With HSE06, we obtain for Na2Zn6O7 (P-6) a calculated minimum direct band gap of 2.69 eV. Calculations on Au₃Cs₄Cl (Im3̄m) with PBE yield a calculated minimum direct band gap of 1.59 eV. Calculations on TiO(OH) (Pmn21) with r2SCAN+U yield a calculated minimum direct band gap of 1.73 eV. With r2SCAN+U, we obtain for W₃VO₆ (Pc) a calculated minimum direct band gap of 0.88 eV. With HSE06, we obtain for Be₂LaH₇ (P1) a calculated minimum direct band gap of 4.09 eV. With r2SCAN+U, we obtain for SrNiSi2O6 (C2/c) a calculated minimum direct band gap of 4.54 eV. Calculations on Sr₂NH (R3̄m) with r2SCANh yield a calculated minimum direct band gap of 2.72 eV, a density of 4.00 g/cm^3 and a decomposition energy ΔEd (compound minus competing phases) of -33 meV per atom. With HSE06, we obtain for Na2TaSbO6 (R-3) a calculated minimum direct band gap of 5.04 eV, a density of 6.36 g/cm^3 and a decomposition energy ΔEd (compound minus competing phases) of 23 meV per atom. Calculations on MoZnO₄ (P3₁21) with HSE06 yield a calculated minimum direct band gap of 5.59 eV. In the lab, MoZnO4 (wolframite, P2/c) shows a band gap of 3.22 eV. With r2SCAN+D4, we obtain for P2OSF4 (P21/m) a calculated minimum direct band gap of 5.07 eV. With r2SCAN, we obtain for Ba(ClO4)2 (Fddd) a calculated minimum direct band gap of 6.71 eV. Calculations on Na3ZnAlS4 (I41cd) with r2SCANh yield a calculated minimum direct band gap of 4.03 eV, a density of 2.51 g/cm^3 and a decomposition energy ΔEd (compound minus competing phases) of -4 meV per atom. With r2SCAN, we obtain for CsTlSr2Cl6 (I4/mmm) a calculated minimum direct band gap of 4.15 eV. With r2SCAN, we obtain for Ca2MnTe3 (P-3m1) a calculated minimum direct band gap of 1.73 eV. Calculations on LiCuO (I4/mmm) with HSE06 yield a calculated minimum direct band gap of 2.99 eV. Calculations on K₃P (P6₃/mmc) with HSE06 yield a calculated minimum direct band gap of 0.91 eV. With HSE06, we obtain for VCu₂KSe₄ (Ama2) a calculated minimum direct band gap of 1.79 eV. With PBE, we obtain for ceria (CeO₂) (spin polarization neglected) a calculated minimum direct band gap of 1.97 eV. As measured, CeO2 (cubic fluorite, Fm-3m) has a smallest direct gap of 3.27 eV (powder, UV-vis absorption). With r2SCANh, we obtain for CuSrSeF (P4/nmm) a calculated minimum direct band gap of 2.45 eV, a density of 5.70 g/cm^3 and a decomposition energy ΔEd (compound minus competing phases) of -39 meV per atom. Experiment gives CuSrSeF (P4/nmm) an optical gap of 2.8 eV (at an unstated temperature, by optical transmission, on a film). Calculations on AgLi₅As₂ (P6̄m2) with HSE06 yield a calculated minimum direct band gap of 0.78 eV. With r2SCAN, we obtain for EuCO₃ (R3m) a calculated minimum direct band gap of 0.84 eV. Calculations on HgNa₂O₂ (Fddd) with r2SCANh yield a calculated minimum direct band gap of 3.84 eV, a density of 5.84 g/cm^3 and a decomposition energy ΔEd (compound minus competing phases) of 57 meV per atom. Calculations on InKSe₂ (R3̄m) with HSE06 yield a calculated minimum direct band gap of 2.26 eV. Experiment gives InKSe2 (C2/c) a band gap of 2.71 eV (film, UV/visible spectroscopy). Calculations on CaCO₆S (C2/c) with r2SCAN yield a calculated minimum direct band gap of 5.94 eV.